First-principles data

Mg2YCP (P4mm) by GGA-PBEsol => DOS within ~0.2 eV of EF 0.111 states/eV per atom
Ti3Nb2C2N3 (R3m), +2.25% equibiaxial strain in (0001) by SCAN => DOS within ~0.2 eV of EF 0.390 states/eV per atom, ΔE vs. the undeformed cell 16.07 meV atom⁻¹, average of the two in-plane principal stresses (tension taken as positive) 11.12 GPa
TaWS2Se2 (P3m1), +1.5% uniaxial strain along [11-20], other dimensions held by PBE+D3(BJ) => DOS within ~0.2 eV of EF 0.428 states/eV per atom, ΔE vs. the undeformed cell 2.467 meV atom⁻¹, uniaxial tensile stress (negative in compression) 2.844 GPa
niobium mononitride (NbN) (P6_3mc) by r2SCAN+rVV10 => DOS within ~0.2 eV of EF 0.252 states/eV per atom, average Fermi velocity 3.639 10⁵ m/s
W3GeSi5 (Imm2) by GGA-PBE (remark: doubtful) => DOS within ~0.2 eV of EF 0.110 states/eV per atom
NiAs-type NiTe (P63/mmc) by rSCAN => DOS within ~0.2 eV of EF 0.606 states/eV per atom, average Fermi velocity 4.905 10⁵ m/s
Cu2AgIn (F-43m) by GGA-PBEsol => DOS within ~0.2 eV of EF 0.265 states/eV per atom, average Fermi velocity 12.89 10⁵ m/s, elastic modulus C11 115.6 GPa, elastic modulus C12 122.8 GPa, elastic modulus C44 46.94 GPa
SrMg (Pm-3m) by GGA-PBEsol => DOS within ~0.2 eV of EF 0.877 states/eV per atom, average Fermi velocity 4.674 10⁵ m/s
PbGe2SnTe5 (P3m1), +2% biaxial strain in the (0001) plane by revPBE (remark: doubtful) => DOS within ~0.2 eV of EF 0.453 states/eV per atom
Fe2IrPt3Ni2 (Pmmm) by rVV10 => DOS within ~0.2 eV of EF 0.953 states/eV per atom, spin polarisation in the vicinity of the Fermi level -19.40 %, largest atomic spin magnetic moment 2.965 μB
SnSi3CGe3 (Amm2), uniaxially strained by -1% along [010] by GGA-PBE => DOS within ~0.2 eV of EF 0.252 states/eV per atom, ΔE vs. the undeformed cell 0.448 meV atom⁻¹, uniaxial tensile stress (negative in compression) -0.858 GPa
ZrGeSi (F222), at the lattice parameters of TiGeSi by r2SCAN meta-GGA => DOS within ~0.2 eV of EF 0.280 states/eV per atom
ferrite (iron), +3% equibiaxial strain in (001) by GGA-PBE => DOS within ~0.2 eV of EF 1.038 states/eV per atom, average Fermi velocity 3.562 10⁵ m/s, largest atomic spin magnetic moment 2.376 μB, ΔE vs. the undeformed cell 15.56 meV atom⁻¹ [experiment: unstrained Fe (Im-3m): ordered moment = 2.2 μB (for Fe, neutron scattering)]
LaBi2TiO6 (R3) by DFT-LDA => DOS within ~0.2 eV of EF 0.223 states/eV per atom
sodium (Na) (Im-3m) by GGA-PBE => DOS within ~0.2 eV of EF 0.468 states/eV per atom, average Fermi velocity 10.51 10⁵ m/s, Voigt–Reuss–Hill shear modulus 2.71 GPa, VRH Young's modulus 7.28 GPa, elastic modulus C11 8.69 GPa, elastic modulus C12 7.34 GPa [experiment: shear modulus = 2.53 GPa, Young's modulus = 6.8 GPa (bcc), C11 = 7.39 GPa (bcc, single crystal), C12 = 6.1 GPa (single crystal, 300 K)]
MoAl (P-6m2) by GGA-PBE => DOS within ~0.2 eV of EF 0.636 states/eV per atom, average Fermi velocity 5.953 10⁵ m/s
ordered TiSi0.75Ge0.25 (Cmmm), [010], [001] shear strain component = +3.6% by GGA-PBEsol => DOS within ~0.2 eV of EF 0.548 states/eV per atom, ΔE vs. the undeformed cell -0.077 meV atom⁻¹, shearing stress 0.058 GPa
Pd4BC (I422) by GGA-PBEsol => DOS within ~0.2 eV of EF 0.408 states/eV per atom
SnTiC2 (R-3m) by GGA-PBEsol => DOS within ~0.2 eV of EF 0.215 states/eV per atom, average Fermi velocity 5.111 10⁵ m/s
Ti4MoN5 (R-3m), uniaxial [0001] strain of +3%, laterally clamped by r2SCAN meta-GGA => DOS within ~0.2 eV of EF 0.429 states/eV per atom
RuNiGe4 (R-3m), +2% equibiaxial strain in (11-20) by GGA-PBEsol => DOS within ~0.2 eV of EF 0.494 states/eV per atom, ΔE vs. the undeformed cell 4.735 meV atom⁻¹, average of the two in-plane principal stresses (tension taken as positive) 2.440 GPa
GaB2N2As (P3m1), at 7.5 GPa by GGA-PBE => DOS within ~0.2 eV of EF 0.045 states/eV per atom
full-Heusler Ni2FeSi by GGA-PBEsol => DOS within ~0.2 eV of EF 0.831 states/eV per atom, average Fermi velocity 3.417 10⁵ m/s, spin polarisation in the vicinity of the Fermi level -45.89 %, largest atomic spin magnetic moment 2.568 μB
MgY2Ge2 (P4/mbm), -3% equibiaxial strain in (100) by GGA-PBEsol => DOS within ~0.2 eV of EF 0.302 states/eV per atom, ΔE vs. the undeformed cell 20.63 meV atom⁻¹, average of the two in-plane principal stresses (tension taken as positive) -5.189 GPa